Calculated properties

formula, symmetry, system, functional, remark, result, lab value
chalcopyrite MgN2Si, -, -, LDA, -, C13 156.7 GPa; C33 186.0 GPa; C44 171.9 GPa; Poisson's ratio (Voigt–Reuss–Hill average) 0.272; longitudinal sound velocity vl (polycrystalline) 9.793 km s⁻¹; polycrystalline transverse sound velocity 5.478 km s⁻¹, "MgN2Si (Pna21): Poisson's ratio 0.237 (ceramic), longitudinal speed of sound 10.33 km/s (polycrystal), transverse speed of sound 5.99 km/s (polycrystal)"
NbWS4, Cm, -1% biaxial strain in the (100) plane, GFN1-xTB (tight binding), -, volume 16.1 Å^3/atom, -
AgBr (silver bromide), Fm-3m, -, PBE+rVV10L, -, volume 24.1 Å^3/atom, volume 24.04 Å³/atom (diffraction)
Hf2ZrNbO8 (hafnium zirconium niobium oxide), C222, -, AM05, doubtful: it includes the strain energy of another functional's geometry, E_form -3.13 eV atom⁻¹, -
MgZnO2 (magnesium zinc oxide), R3m, -1.2% (0001) biaxial strain, RPBE, -, E_strain 2.826 meV per atom; avg. in-plane stress (+ = tension) -2.879 GPa, -
LaCr4Fe5Ge4, I4/mcm, -, PBE, -, magnetic moment 0.43 Bohr magnetons per atom, -
FSbSn, P-6m2, at a pressure of 2 GPa, PBEsol, -, DOS near EF (about ±0.2 eV) 0.460 states/eV per atom; mean magnitude of the group velocity on the Fermi surface 7.148 10⁵ m/s, -
TaNbC2 (tantalum niobium carbide), P-6, -1% (10-10) biaxial strain, PBE, -, DOS near EF (about ±0.4 eV) 0.531 states/eV per atom, -
intermetallic Li4Cd2PbSn, R-3m, -, r2SCAN+D3(BJ), -, DOS near EF (about ±0.2 eV) 0.314 states/eV per atom, -
Hf2ZrSiO8, Pmm2, -, PBEsol, -, calculated density 7.962 g/cm³; mean nearest-neighbor separation 1.985 Å; cell length a 3.453 Å; lattice constant b 3.485 Å; lattice constant c 10.47 Å; mean distance between the silicon site and the 4 closest atoms 1.912 Å, -
K3W4O12 (potassium tungsten oxide), Im-3m, at a pressure of 12 GPa, PBEsol, doubtful, DOS near EF (about ±0.4 eV) 0.162 states/eV per atom, -
intermetallic Fe3Pt2, I4/mmm, -, PBEsol, -, magnetic moment 1.71 Bohr magnetons per atom, -
HfCl4 (hafnium chloride), P2/c, -, r2SCAN, -, calculated direct band gap 4.388 eV, -
Cu3Au-type Ni3Sn, -, -, PBE, -, calculated band gap Eg 0.00 eV, "Ni3Sn (P63/mmc): band gap 0 eV (a metal, no gap)"
intermetallic Ni3Fe, R-3m, -, PBE, -, E_form -0.02 eV atom⁻¹, -
intermetallic Co2Ni, Cm, uniaxial [001] strain of +3%, vdW-DF-cx, -, calculated band gap Eg 0.00 eV, -
HfSe2 (hafnium selenide), -, freestanding sheet, LDA, -, ionization potential 5.58 eV, -
InGaZnO4, R3m, +1.6% biaxial strain in the (0001) plane, PBE, -, E_strain 4.568 meV per atom; avg. in-plane stress (+ = tension) 3.647 GPa, -
F4Te, P212121, -, LDA, -, calculated direct band gap 3.821 eV, -
FeCl2, R-3m, -0.75% biaxial strain in the (0001) plane, rev-vdW-DF2, -, volume 20.1 Å^3/atom, unstrained FeCl2 (R-3m): volume 21.91 Å³/atom (diffraction)
2H-Se2W, P63/mmc, -, LDA, -, calculated band gap Eg 0.85 eV, band gap 1.2 eV (layer-type)
TaZr3C4, P-6m2, -, LDA, -, volume 14.2 Å^3/atom, -
AgSb3 (silver antimonide), Pm-3m, lattice parameters set to AgBi3 values, PBE, -, DOS near EF (about ±0.2 eV) 0.781 states/eV per atom, -
In6AlSb7 (indium aluminum antimonide), R3, -2.4% (0001) biaxial strain, PBE, -, volume 34.3 Å^3/atom, -
Al2B3N2P3, Cm, -, LDA, -, DOS near EF (about ±0.2 eV) 0.124 states/eV per atom, -
intermetallic Fe3Co2Ni7, Pmmm, -, MACE-MPA-0 (machine-learned potential), -, K0 202 GPa, -
InAlN2 (indium aluminum nitride), P3m1, uniaxial [0001] strain of +1.5%, MACE-MPA-0 (machine-learned potential), -, E_strain 2.187 meV per atom; uniaxial stress σ (positive in tension) 3.584 GPa, -
CaCd2As2, P-3m1, -, PBE, -, volume 24.9 Å^3/atom, volume 23.99 Å³/atom (diffraction)
intermetallic TiNbRu2, P4/mmm, uniaxial [110] strain of -1.5%, PBEsol, without LO-TO splitting, maximum zone-center phonon frequency (no LO-TO splitting) 300 cm-1, -
CdI2-type I2Mg, -, -, PBE+D3(BJ), -, volume 33.5 Å^3/atom, "volume 34.18 Å³/atom (150 K, diffraction)"
intermetallic TiTa3Co8, P3m1, uniaxial [0001] strain of -1.5%, PBEsol, -, volume 12.0 Å^3/atom, -
GaIn2P2Sb, P3m1, under +4.5% shear between [0001] and [11-20], PBEsol, -, mean nearest-neighbor separation 2.495 Å; distance from phosphorus to the closest atom in its first coordination shell 2.356 Å; longest P–X distance (X = first-shell neighbor) 2.577 Å, -